DFT results

Hg₃STe₂ [No. 5]
functional: rev-vdW-DF2
calculated widest gap in the density of states around E_F: 0.762 eV
calculated energy gap between occupied and unoccupied states: 0.762 eV

MgCd₃S₃Se [No. 6]
functional: HSE06
calculated widest gap in the density of states around E_F: 2.236 eV
calculated energy gap between occupied and unoccupied states: 2.236 eV

In₆Ga₂PtO₈ [No. 225], Co at the In position (Co_In), 1 in 12
functional: HSE06
calculated widest gap in the density of states around E_F: 0.438 eV
calculated energy gap between occupied and unoccupied states: 0.438 eV
total spin magnetic moment of the cell: 4 μ_B
largest single-site spin moment (m_max): 2.835 μ_B

ordered In₀.₇₅Ga₀.₂₅S [No. 6]
functional: HSE06
calculated widest gap in the density of states around E_F: 2.696 eV
calculated energy gap between occupied and unoccupied states: 2.696 eV

B₄PAs₂Sb [No. 160]
functional: HSE06
calculated widest gap in the density of states around E_F: 1.169 eV
calculated energy gap between occupied and unoccupied states: 1.169 eV

LaNiO₆At [No. 149], neutral native La interstitial (Laᵢ), 27-atom cell
functional: HSE06
calculated widest gap in the density of states around E_F: 1.424 eV
calculated energy gap between occupied and unoccupied states: 1.424 eV
total spin magnetic moment of the cell: 3 μ_B
largest single-site spin moment (m_max): 0.900 μ_B

ordered Ga₀.₃₇₅Al₀.₆₂₅P [No. 160], neutral vacancy on the Ga sublattice (V_Ga) (site 1 of 3), 48-atom cell
functional: HLE16
calculated widest gap in the density of states around E_F: 1.962 eV
calculated energy gap between occupied and unoccupied states: 0.000 eV

BaAgTeF [P4/nmm], Cd substituting for Ag, 25% Cd
functional: HSE06
remark: doubtful: a missing or small moment may come from starting with too little spin, or none
calculated widest gap in the density of states around E_F: 1.838 eV
total spin magnetic moment of the cell: 0.000 μ_B
largest single-site spin moment (m_max): 0.000 μ_B

InCrS₃, sheet
functional: HSE06
calculated widest gap in the density of states around E_F: 2.229 eV
calculated energy gap between occupied and unoccupied states: 2.229 eV
largest single-site spin moment (m_max): 3.021 μ_B

wolframite-type InNbO₄, Cr at the In position (Cr_In), 1 in 4
functional: B3LYP
calculated widest gap in the density of states around E_F: 4.371 eV
calculated energy gap between occupied and unoccupied states: 4.371 eV
total spin magnetic moment of the cell: 3 μ_B
largest single-site spin moment (m_max): 2.618 μ_B

Ca2LaRuO6 [Pc]
functional: HSE06
remark: not the ground state
calculated widest gap in the density of states around E_F: 2.422 eV
calculated energy gap between occupied and unoccupied states: 2.422 eV
largest single-site spin moment (m_max): 1.883 μ_B

AgBSe₂, Ga at the B position (Ga_B) in a sheet, 1 in 8
functional: HISS
calculated widest gap in the density of states around E_F: 2.915 eV
calculated energy gap between occupied and unoccupied states: 2.915 eV

InAl₃B₂P₆ [No. 156]
functional: B3PW91
calculated widest gap in the density of states around E_F: 0.777 eV
calculated energy gap between occupied and unoccupied states: 0.777 eV

sulvanite-type Cu₃VTe₄ [No. 215]
functional: PBEsol
calculated widest gap in the density of states around E_F: 0.542 eV
calculated energy gap between occupied and unoccupied states: 0.542 eV

ordered Ge₀.₆₂₅Si₀.₃₇₅ [No. 6]
functional: r2SCAN
calculated widest gap in the density of states around E_F: 0.461 eV
calculated energy gap between occupied and unoccupied states: 0.461 eV

X1-La₂SiO₅, Y at the La position (Y_La) (8-fold site), 1 in 8
functional: HSE06
calculated widest gap in the density of states around E_F: 6.205 eV
calculated energy gap between occupied and unoccupied states: 6.205 eV
observed: La2SiO5 (P21/c): optical gap 4.94 eV (undoped, indirect Tauc plot, diffuse reflectance)

MgSiO3 post-perovskite [Cmcm]
functional: mTASK
calculated widest gap in the density of states around E_F: 7.864 eV
calculated energy gap between occupied and unoccupied states: 7.864 eV
observed: MgSiO3 (enstatite, Pbca): band gap 8.8 eV (300 K, normal-incidence specular reflectance)

Mg₅VO₆ [No. 12], F at the O position (F_O) (site 2 of 2), 1 in 18
functional: HSE06
calculated widest gap in the density of states around E_F: 0.972 eV
calculated energy gap between occupied and unoccupied states: 0.972 eV
total spin magnetic moment of the cell: 10 μ_B
largest single-site spin moment (m_max): 2.643 μ_B

Zn₃GaAlN₄ [No. 9]
functional: HSE06
calculated widest gap in the density of states around E_F: 1.988 eV
calculated energy gap between occupied and unoccupied states: 1.988 eV

Sr₃Sn₁₂PSe₁₄ [No. 5]
functional: revTPSS
calculated widest gap in the density of states around E_F: 0.268 eV
calculated energy gap between occupied and unoccupied states: 0.000 eV

CaSnP₂O₈ [No. 12], Sb at the P position (Sb_P), 1 in 6
functional: AK13
calculated widest gap in the density of states around E_F: 3.945 eV
calculated energy gap between occupied and unoccupied states: 3.945 eV

GeBrAt [P3m1]
functional: r²SCAN+rVV10
calculated widest gap in the density of states around E_F: 1.991 eV
calculated energy gap between occupied and unoccupied states: 1.991 eV

argutite (GeO₂)
functional: DD-r²SCANH
calculated widest gap in the density of states around E_F: 4.978 eV
calculated energy gap between occupied and unoccupied states: 4.978 eV
observed: band gap 4.68 eV (rutile, 10 K, optical absorption)

CaMoO₄ [No. 15], Sc at the Mo position (Sc_Mo), 1 in 4
functional: r2SCAN
calculated widest gap in the density of states around E_F: 2.511 eV
calculated energy gap between occupied and unoccupied states: 0.325 eV
observed: undoped CaMoO4 (tetragonal scheelite, I41/a): band gap 3.79 eV (powder, UV-vis diffuse reflectance)

Y₂Sc₃InN₆ [No. 25]
functional: SCAN0
calculated widest gap in the density of states around E_F: 2.483 eV
calculated energy gap between occupied and unoccupied states: 2.483 eV

cubic Mg₂Ge
functional: PBEsol0
calculated widest gap in the density of states around E_F: 1.102 eV
calculated energy gap between occupied and unoccupied states: 1.102 eV
observed: band gap 0.55 eV (polycrystal, thermal gap, extrapolated to 0 K)

double perovskite Sr2AlTaO6 [Fm-3m], Ca substituting for Sr, 1 in 8
functional: DD-r²SCANH
calculated widest gap in the density of states around E_F: 6.327 eV
calculated energy gap between occupied and unoccupied states: 6.327 eV

HfVO₄ [No. 12]
functional: HSE06
remark: doubtful
calculated widest gap in the density of states around E_F: 3.075 eV

Na2YInI6 [R3]
functional: DD-RSH-CAM
calculated widest gap in the density of states around E_F: 4.232 eV
calculated energy gap between occupied and unoccupied states: 4.232 eV

ilmenite MgTiO₃, Ga at the Mg position (Ga_Mg), 1 in 8
functional: DD-r²SCANH
calculated widest gap in the density of states around E_F: 4.863 eV
calculated energy gap between occupied and unoccupied states: 0.670 eV
total spin magnetic moment of the cell: 1 μ_B
largest single-site spin moment (m_max): 0.143 μ_B
observed: undoped MgTiO3 (geikielite, R-3): band gap 3.7 eV

wurtzite ZnSe [No. 186], Ge at the Zn position (Ge_Zn), 1 in 18
functional: DD-PBE0
calculated widest gap in the density of states around E_F: 1.723 eV
calculated energy gap between occupied and unoccupied states: 1.723 eV
observed: undoped ZnSe (wurtzite, P63mc): band gap 2.8 eV (0 K, direct)

Ba3Sc2Cu2O5S2 [I4/mmm]
functional: B1WC
calculated widest gap in the density of states around E_F: 2.924 eV
calculated energy gap between occupied and unoccupied states: 2.924 eV
observed: band gap 3.27 eV (powder, diffuse reflectance)